titanium sulfide (TiS$_{3}$) (P2$_{1}$/m); OFR2; volume 18.6 Å³ per atom [measured: volume = 18.12 Å³/atom (293 K, diffraction)]
Pb$_{2}$NbO$_{2}$(SeO$_{3}$)$_{2}$Cl (P2$_{1}$); r²SCAN; volume 16.8 Å³ per atom [measured: volume = 16.40 Å³/atom (293 K, diffraction)]
Ba2BiFeS5 (Pnma); PBE+U; volume 27.6 Å³ per atom [measured: volume = 26.52 Å³/atom (293 K, diffraction)]
monoclinic Li$_{2}$ZrO$_{3}$; vdW-DF3-opt2; volume 10.1 Å³ per atom